Simulation summary

[r2SCAN meta-GGA] ZrTiSn intermetallic (P4/nmm), substitutional sodium on the zirconium site, 1 in every 8 substituted: a = 4.079 angstrom, c = 7.665 angstrom, average distance from the dopant site to its 5 nearest neighbors = 2.971 angstrom, change in average atomic volume = 1.394 %
[r2SCAN+D3(BJ)] actinium cadmium bismuth oxide AcCd2BiO6 (R3), substitutional nitrogen on the oxygen site (site 1 of 2), 1 in every 18 substituted: total spin moment ms of the cell = 1 Bohr magnetons, maximum local spin moment = 0.761 Bohr magnetons
[GGA-PBEsol] NbNi2Al3 intermetallic (P4/mmm), (110)-oriented surface, slab thickness = 8.1 Å: work function = 4.54 eV
[GGA-PBEsol] thallium iron bromide TlFeBr3 (Pnma), (001)-oriented surface, slab thickness = 22.6 Å: work function = 4.62 eV
[GGA-PBEsol] HfCo2Al5 intermetallic (I4/mmm), (100)-oriented surface, slab thickness = 3.9 Å: work function = 4.37 eV
[HSE06 hybrid DFT] Zr5AlSn3 intermetallic (P63/mcm), substitutional boron on the aluminum site, 1 in every 4 substituted: ΔE_sub = -0.37 eV
[SOGGA] gamma-Si3N4 (Fd-3m) (remark: doubtful): harmonic average of the effective mass of holes over crystal directions = 0.756 mₑ
[GGA-PBEsol] Pd3Ni3In14 intermetallic (R3m), substitutional thallium on the indium site (next to 4 In and 3 Ni), 1 in every 28 substituted: DOS within ~0.4 eV of EF = 0.265 states/eV per atom
[GGA-PBEsol] ordered Mg0.25Cd0.5Zn0.25S (11-20) (R3m), slab thickness = 8.0 Å: EA = 4.00 eV
[HSE06 hybrid DFT] MAX-phase Ti2GaN (10-10), slab thickness = 10.3 Å: DOS within ~0.2 eV of EF = 0.562 states/eV per atom
[rVV10] calcium nickel indium silicide Ca2Ni4InSi3 (P-4m2), neutral silicon antisite on the nickel site (site 3 of 3), calculated in a cell of 30 atoms: DOS within ~0.4 eV of EF = 0.532 states/eV per atom
[r2SCAN meta-GGA] Ca4Mg3H14 (P-62m), neutral Ca-on-Mg antisite, 63-atom cell, from the pure elements (remark: doubtful: it includes the strain energy of another functional's geometry): formation enthalpy = -0.16 eV
[PBEsol+D3] Ag2CdGeS2Se2 (Fmm2): theoretical band gap = 0.15 eV
[r2SCAN meta-GGA] ordered Sr0.8Ca0.2S (I4/mmm), neutral hydrogen interstitial, 30 atoms per supercell, pure elements as reference: formation enthalpy = 2.00 eV
[PET-OMat-S (machine-learned potential)] FePdNi intermetallic (I4mm), (100)-oriented surface, slab thickness = 3.9 Å: specific surface energy = 2.00 J m-2
[GGA-PBEsol] potassium nickel selenide KNi2Se2 (I4/mmm): cell volume per atom = 19.2 A^3/atom; vs measured: volume = 20.49 Å³/atom (300 K, diffraction)
[SevenNet-l3i5 (machine-learned potential)] barium gallium fluoride BaGaF5 (C2/c): G_Hill = 16.86 GPa, Hill-averaged Young's modulus = 41.99 GPa, maximum phonon frequency at Γ (simulation cell) = 550.3 cm⁻¹, VRH Poisson's ratio = 0.245, longitudinal wave velocity of the polycrystalline aggregate = 3.525 km s⁻¹, speed of sound (shear waves, polycrystal) = 2.048 km s⁻¹
[GGA-PBEsol] mercury bismuth arsenide HgBiAs (R3m), (11-20)-oriented surface, slab thickness = 6.0 Å: ionization energy = 4.46 eV
[HSE12] SrPSe3 (100) (P21/c), slab thickness = 11.5 Å: EA = 2.82 eV
[HISS] AgCu2PS4 (Pmn21), Mo substituting for P, 1 in 4: theoretical widest band gap in the vicinity of the Fermi level = 1.226 eV, theoretical ε(lowest unoccupied) − ε(highest occupied) = 1.226 eV, total spin moment ms of the cell = 1 Bohr magnetons, maximum local spin moment = 0.700 Bohr magnetons
[HSE06 hybrid DFT] Mg2Au4AgAl intermetallic (R-3m) (remark: doubtful: it includes the strain energy of another functional's geometry): formation energy from the elements = -0.44 eV/atom
[r2SCAN+rVV10] nickel copper sulfide NiCuS4 (C2/c), isolated sheet, 1-layer: mean nearest-neighbour (NN) spacing = 2.115 angstrom, thickness excluding van der Waals radii = 2.289 angstrom, a = 5.265 angstrom, b = 10.43 angstrom
[r2SCAN+D3(BJ)] TaW3S4Se4 (Cm), substitutional arsenic on the selenium site (site 4 of 4), 1 in every 8 substituted: DOS within ~0.4 eV of EF = 0.265 states/eV per atom
[r2SCAN meta-GGA] vanadium silver gallium carbide V4AgGaC2 (P-6m2), substitutional phosphorus on the carbon site, 1 in every 8 substituted: DOS within ~0.4 eV of EF = 0.638 states/eV per atom